Computed values

SrCaRu2O6 (Amm2), -3% uniaxial strain along [010], other dimensions held by DFT (PBEsol) → N(E) within ~0.2 eV of EF 0.729 states/eV per atom, energy difference ΔE with respect to the unstrained lattice 13.75 meV/atom, longitudinal stress in uniaxial tension (+) or compression (−) -12.05 GPa
defect chalcopyrite CdGa2Te4 (I-4) by PBEsol0 → calculated minimum vertical band gap 2.302 eV
Al₂BaO₆Zr (P4/mmm, tetragonal) by MACE-MPA-0+D3(BJ) (machine-learned potential) → volume per atom 11 Å3/atom
CsNSe (Amm2, orthorhombic) by DFT-LDA (remark: without LO-TO splitting) → highest-frequency Γ mode without LO–TO splitting 844 cm-1
CsK3V2F12 (P-4m2) by PBE+U → magnetization M 0.1 Bohr magnetons per atom
α-lithium gallate, under uniaxial strain of -0.5% in the [0001] direction by PW91 → volume per atom 9 Å3/atom [measured: unstrained LiGaO2 (Pna21): volume 10.75 Å³/atom (diffraction)]
ordered CsBr₀.₇₅Cl₀.₂₅ (Im3̄m, cubic) by r²SCAN+D4 (remark: without LO-TO splitting) → highest-frequency Γ mode without LO–TO splitting 91 cm-1
As₂In₄NP (R3m, rhombohedral), under uniaxial strain of -1.5% in the [0001] direction by GFN1-xTB (tight binding) → energy difference ΔE with respect to the unstrained lattice 1.070 meV/atom, longitudinal stress in uniaxial tension (+) or compression (−) -0.980 GPa
InNTi₂ MAX phase, under uniaxial strain of +1.5% in the [0001] direction by DFT-LDA → volume per atom 14 Å3/atom
Bi₂FeO₆Ru (R3, rhombohedral) by RPBE (remark: not the ground state) → magnetization M 0.4 Bohr magnetons per atom
AgAl₃ (Cmmm, orthorhombic) by DFT (PBE) → volume per atom 17 Å3/atom
MgO₆Zn₅ (P31m, trigonal) by PBE+D4 (remark: doubtful: it includes the strain energy of another functional's geometry) → E_form -1.7 eV/atom